AlP (P42/mnm), +3% biaxial strain in the (100) plane, other dimensions held | DFT (LDA) (remark: without LO-TO splitting) | highest optical phonon frequency at Γ: 427 cm-1
Al5NPAs3 (Cm) | GFN1-xTB (tight binding) | atomic volume: 19.2 Å³ per atom
ordered Sr0.5Ca1.5GeO4 (Pm) | DFT-r2SCAN | atomic volume: 12.2 Å³ per atom
Sr2ZnPAs (Cmc21) | r²SCAN+D4 | atomic volume: 26.0 Å³ per atom
VNi (P4/mmm) | DFT-r2SCAN | lattice parameter a: 2.498 Å | c lattice constant: 3.710 Å | density ρ: 7.865 g/cc | avg. NN distance r_NN: 2.498 Å
ordered Ga0.5Al0.5Te (P-6m2) | HSE06+D3 | theoretical bandgap energy: 1.31 eV
HfTiMnPt (P4mm) | DFT-r2SCAN | D(E) averaged from about 0.2 eV below to about 0.2 eV above E_F: 0.556 states/eV per atom | Fermi-surface average of v_F: 4.149 10⁵ m/s
Sr2SnO2SeS (Cm), +1% equibiaxial strain in (100), other strain components zero | PET-OMAD-S (machine-learned potential) | E(ε) − E(0): 1.684 meV/atom | mean in-plane stress σ_∥ (positive = tensile): 1.298 GPa
Th3Te3H3IBr2 (Cm), on the lattice of Th3Se3H3IBr2 | HISS | theoretical minimum direct energy gap: 3.045 eV
Cu4ZnAl (C2/m) | DFT-PBEsol | D(E) averaged from about 0.2 eV below to about 0.2 eV above E_F: 0.273 states/eV per atom | polycrystalline shear modulus in the Voigt-Reuss-Hill approximation: 43.59 GPa | Young's modulus E in the Hill approximation: 118.9 GPa | polycrystalline Poisson's ratio ν (Hill average): 0.364 | isotropic aggregate V_P: 5.078 km s⁻¹ | speed of sound (shear waves, polycrystal): 2.345 km s⁻¹
LaMn2Ge2N (Cmmm), (001) biaxial strain, ε = +1% | DFT-PBEsol | magnetic moment: 0.00 Bohr magnetons per atom
Y6ZnAg (I4/mmm) | optB86b-vdW | D(E) averaged from about 0.4 eV below to about 0.4 eV above E_F: 1.310 states/eV per atom | excess enthalpy over a mechanical mixture of P4/mmm Y3Zn and P4/mmm Y3Ag: 1.111 meV/atom
Y2Pt6B (Fm-3m) | vdW-DF2 | D(E) averaged from about 0.2 eV below to about 0.2 eV above E_F: 0.645 states/eV per atom
1T-NiTe2 (P-3m1) | rVV10 | atomic volume: 24.0 Å³ per atom [observed: volume = 22.94 Å³/atom (diffraction)]
Na2ZnPbSeS3 (Cm) | DFT-PBEsol | θ_D from elastic constants: 150.3 K
Zn2Pb2SnS5 (R3m) | PET-OMat-S+D3(BJ) (machine-learned potential) | atomic volume: 21.4 Å³ per atom
ordered Mg0.6Zn0.4O (I4/mmm), +5.4% shear, axes [001] and [100] | rigid-ion Morse (force field) | E(ε) − E(0): 9.504 meV/atom | shear stress component: 6.044 GPa
Ba2BiBr (C2/m) | DD-RSH-CAM | theoretical bandgap energy: 1.66 eV
Ra2ZrSnO6 (Fm-3m), (001) biaxial strain, ε = -1% | LC-ωPBE | theoretical bandgap energy: 11.38 eV
Na3ScP2O8 (C2/m) | r²SCAN+D3(BJ)-ATM (remark: doubtful: it includes the strain energy of another functional's geometry) | ΔE_f: -2.78 eV per atom
Ti3RuRh2 (P4/mmm) | DFT-PBEsol | D(E) averaged from about 0.2 eV below to about 0.2 eV above E_F: 0.989 states/eV per atom | polycrystalline shear modulus in the Voigt-Reuss-Hill approximation: 58.46 GPa | Young's modulus E in the Hill approximation: 160.9 GPa | c11: 263.1 GPa | c12: 207.1 GPa | c13: 177.3 GPa
Ti2NbB2 (P4/mbm) | PET-MAD-S 1.6 (machine-learned potential) (remark: without LO-TO splitting) | highest optical phonon frequency at Γ: 725 cm-1
Al4NP3 (Amm2) | DFT-r2SCAN | atomic volume: 17.5 Å³ per atom
VCl2 (C2/m) | MVS | largest atomic spin magnetic moment: 2.662 Bohr magnetons
IrAg7 (Fm-3m) | rMS-RPBEl | ΔE_f: 0.19 eV per atom
CaCd2ZnO4 (Imma) | MACE-MPA-0 (machine-learned potential) | lowest Γ-point phonon frequency excluding acoustic modes (imaginary reported as negative): -59.37 cm-1
L12 Au3Ni (Pm-3m) | optB86b-vdW | atomic volume: 15.8 Å³ per atom
K4Na2PAs (P-6m2) | DFT-r2SCAN | ΔE_f: -0.46 eV per atom
CaMn2NAs (Cmcm) | DFT-PBEsol (remark: not the ground state) | atomic volume: 13.3 Å³ per atom
MgZr2Rh (P4mm), at p = 3 GPa | MS0 | D(E) averaged from about 0.2 eV below to about 0.2 eV above E_F: 0.477 states/eV per atom | Fermi-surface average of v_F: 4.049 10⁵ m/s
Sc3Zr (I4/mmm) | DFT-r2SCAN | D(E) averaged from about 0.4 eV below to about 0.4 eV above E_F: 1.482 states/eV per atom
Cd2InN (P63/mmc) | DFT-HSE06 | D(E) averaged from about 0.2 eV below to about 0.2 eV above E_F: 0.333 states/eV per atom